DFT results

When Cd2InAsS2 [Imm2] is calculated with DFT-HSE06, the formation enthalpy is -0.60 eV/atom. We ran HSEsol on RhSiTe [Pbca] and found that its formation enthalpy is -0.77 eV/atom. When Cu3VTeS3 [R3m] is calculated with DFT-r2SCAN, the formation enthalpy is -0.62 eV/atom. When TmY7Ac8O24 [P1] is calculated with DFT-r2SCAN, the formation enthalpy is -3.70 eV/atom. We ran r²SCAN+rVV10 on SiS2F12 [Pnnm] and found that its formation enthalpy is -2.35 eV/atom. Experimentally, VO (face-centred cubic, Fm-3m) has a formation enthalpy of -431.8 kJ/mol (298 K). When VO [P-1] is calculated with SCAN, the formation enthalpy is -2.15 eV/atom. We ran DFT-PBEsol on Ir3Zn2Al [P-3m1] and found that its formation enthalpy is -0.42 eV/atom. We ran DFT-r2SCAN on AcGaO3 [R-3c] and found that its formation enthalpy is -2.96 eV/atom. When Cs2Ga2TaO5(AsO4) [P2_1/m] is calculated with DFT-r2SCAN, the formation enthalpy is -2.21 eV/atom. We ran r²SCAN+rVV10 on Ba3La2Ge2Te4 [R3m] and found that its formation enthalpy is -1.62 eV/atom. We ran DFT-r2SCAN on NbCu3 [P4/nmm] and found that its formation enthalpy is 0.04 eV/atom. Experimentally, CaSi (Cmcm) has a formation enthalpy of -99.21 kJ/mol (powder, 298 K, Knudsen effusion mass spectrometry and microbalance). We ran DFT-PBEsol on CrB-type CaSi and found that its formation enthalpy is -0.59 eV/atom.